Compound; Symmetry; Case; Theory; Calculated smallest direct gap [eV]; experimental value
alpha-quartz silica(0001) surface; -; 12.7-Å-thick slab; HSE; 5.498; bulk SiO2 (P42/mnm): optical gap = 8.75 eV (single crystal, 290 K, optical absorption threshold)
SnSb2Te4; R-3m; sheet, 2 layers; HSE; 0.650; -
PbCdS₂(100) surface; No. 31; 7.7-Å-thick slab; LDA; 1.506; -
BeZnSTe; No. 160; -; LDA; 0.811; -